Computed values

Within revPBE0, AgCaAsS4 (I-4, #82) is found to have a theoretical minimum direct energy gap of 3.780 eV.
Within PBEsol, PtBiTe (Pmn21, #31) is found to have a lowest zone-center optical phonon frequency (negative if imaginary) of 51.98 cm^-1.
Within HSE06, ZnBiO2I (I4mm, #107) (remark: without LO-TO splitting) is found to have an ω_max(Γ) of 498 cm^-1.
KPbIrH6 (P3m1, #156) was studied in LDA, where its effective mass of electrons equals 0.69 m_e.
RbYS2 (P63/mmc, #194) was studied in rev-vdW-DF2, where its volume per atom equals 26.9 Å^3/atom. When RbYS2 (R-3m) is measured, the volume is 26.95 Å³/atom (302 K, diffraction).
Lu2PdAg (P4/mmm, #123) (on the lattice of Sc2PdAg) was studied in r2SCAN, where its density of states within about 0.2 eV of the Fermi energy equals 0.600 states/eV per atom and its mean Fermi velocity ⟨v_F⟩ equals 6.275 10⁵ m/s.
In2PSb (I-42d, #122) was studied in optB88-vdW, where its heat of formation equals -0.15 eV/atom.
Sr2GaO4 (I4/mmm) was studied in SevenNet-0 (machine-learned potential) (remark: without LO-TO splitting), where its ω_max(Γ) equals 541 cm^-1.
thortveitite-type Sc2Si2O7 (-1.5% biaxial strain in the (100) plane) was studied in r2SCAN, where its first-shell O bond distance (max.) equals 1.625 Å and its ε_⊥ (normal to the (100) plane) equals 1.236 %.
MgCdSTe (R3m) was studied in PET-MAD-S 1.6 (machine-learned potential), where its direction-averaged lattice contribution to the thermal conductivity at room temperature equals 7.479 W/m-K, its κ_L (⊥ c, 300 K) equals 8.277 W/m-K, its lattice contribution to the c-axis thermal conductivity at room temperature equals 5.882 W/m-K and its isotropic average of the lattice thermal conductivity tensor at room temperature in the absence of isotopic disorder equals 7.721 W/m-K.
Within LDA, TaRh2Ni (P4/mmm, #123) is found to have a heat of formation of -0.54 eV/atom.
Within MACE-MPA-0 (machine-learned potential), LaBiRuAlO6 (R3, #146) is found to have a volume per atom of 12.1 Å^3/atom.
Mo2CSi (Pmn21, #31) was studied in MACE-MPA-0 (machine-learned potential), where its lowest zone-center optical phonon frequency (negative if imaginary) equals 85.25 cm^-1.
Within evGW0@r2SCAN, AlGaN2 (Pmc21, #26) is found to have a theoretical E_gap of 4.80 eV.
Within HSE06, KLi2F3 (I4/mmm, #139) is found to have a theoretical E_gap of 9.12 eV.
1T-HfSe2 (+1.5% biaxial strain in the (0001) plane, other dimensions held) was studied in r2SCAN+D3(BJ), where its mean nearest-neighbour distance equals 2.675 Å, its min. Hf–1NN distance equals 2.675 Å and its first-shell Hf bond distance (max.) equals 2.675 Å.
Ti2WRh (P4/mmm, #123) was studied in PBEsol, where its stiffness matrix element C13 equals 145.3 GPa, its stiffness matrix element C33 equals 330.1 GPa, its stiffness matrix element C44 equals 90.00 GPa, its free-carrier plasma energy averaged over all directions equals 4.910 eV, its bare in-plane plasma frequency ω_p,ab equals 5.205 eV and its direction-averaged ρλ equals 10.36 10⁻¹⁶ Ω m².
Sc3As2S (P-3m1, #164) (+2.4% biaxial strain in the (0001) plane) was studied in r2SCAN, where its volume per atom equals 20.2 Å^3/atom.
Within HSE06, Mg2Zn2S3O (Cm, #8) is found to have a theoretical E_gap of 2.56 eV.
Sc6O (P-31m, #162) (at 1.5 GPa) was studied in HSE06, where its volume per atom equals 20.7 Å^3/atom.
HfZrTa2V4Ge4 (I4mm, #107) was studied in HISS, where its theoretical E_gap equals 0.00 eV.
Y2Co2Cu (Immm) (on the lattice of Y2Ir2Cu) was studied in HSE06 (remark: doubtful; without LO-TO splitting), where its ω_max(Γ) equals 231 cm^-1.
Zr2WC2 (R3m, #160) was studied in HSE06, where its lowest zone-center optical phonon frequency (negative if imaginary) equals 100.8 cm^-1.
B2Ga2Al3P7 (R3m, #160) was studied in PBEsol, where its stiffness matrix element C13 equals 51.88 GPa, its stiffness matrix element C33 equals 227.7 GPa, its stiffness matrix element C44 equals 49.46 GPa, its polycrystalline Poisson's ratio ν (Hill average) equals 0.257, its estimated Vickers hardness (empirical correlation) equals 8.492 GPa and its longitudinal sound velocity v_l (polycrystalline) equals 7.492 km s⁻¹.